First-principles data

1. LaSF (space group P4/nmm), at 300 K: r2SCAN phononic part of the thermal conductivity 4.7 W/m·K, κL (isotopically pure) 4.7 W/m·K, κL at 100 nm grain size 3.5 W/m·K, lattice thermal diffusivity αL 2.4 mm²/s, CV per unit volume 2.00 MJ/(m³ K), heat-capacity-weighted mean anharmonic linewidth relative to frequency (%) 2.1
2. RbZnBP2O8 (space group P-1): r2SCAN shortest B–O distance 1.46 Å, shortest P–O distance 1.51 Å, shortest Zn–O distance 1.92 Å, shortest Rb–O distance 2.94 Å
3. alpha-Sr3(PO4)2 (space group R-3m): r2SCAN cell volume per atom 13 Å^3/atom [experimental value: volume = 12.76 Å³/atom (300 K, diffraction)]
4. AgIn2F7 (space group R-3m): r2SCAN (remark: without LO-TO splitting) highest phonon wavenumber at q = 0 (without LO–TO splitting) 575 cm⁻¹